PbFe2Ba3O9 (space group #164) was studied in r2SCAN-L, where its density of states within about 0.4 eV of the Fermi energy equals 0.176 states/eV per atom, its spin polarization ratio near the Fermi energy equals 15.64 % and its largest local spin magnetic moment μ_spin equals 3.186 μB.

Zn4SSe2Te (space group #25) (P = 2 GPa) was studied in WC, where its cell volume per atom equals 23 Å^3/atom.

Within MACE-MPA-0 (machine-learned potential), AlIn4Sb4As (space group #160) is found to have a formation energy from the elements of -0.1 eV per atom.

In2Si5 (space group #166) was studied in r2SCAN, where its formation energy from the elements equals 0.5 eV per atom.

Within HSE06, MgCaSrPAs (space group #36) (ε_biax = +3.6% in the (100) plane) is found to have a cell volume per atom of 27 Å^3/atom.

Within HSE06, Hf2PbSrO6 (space group #44) is found to have a lattice parameter a of 5.786 angstrom, a lattice parameter b of 8.121 angstrom, a lattice constant c of 5.813 angstrom, a density of 9.091 g/cm3, an average nearest-neighbour interatomic distance of 2.164 angstrom and a d_min(O–first shell) of 2.066 angstrom.

Within LAK, post-perovskite MgGeO3 (space group #63) (+1% biaxial strain in (001), no Poisson relaxation) is found to have a computed smallest valence-to-conduction band gap at the same k-point of 3.440 eV. As measured, unstrained MgGeO3 (Pbca) has an optical gap of 5.68 eV (polycrystal, 295 K, diffuse reflectance).

Within ωB97X, C4H12F4O2Se2Sn2 (space group #2) (-2.4% uniaxial deformation along [100]) is found to have a computed E_gap of 9.3 eV.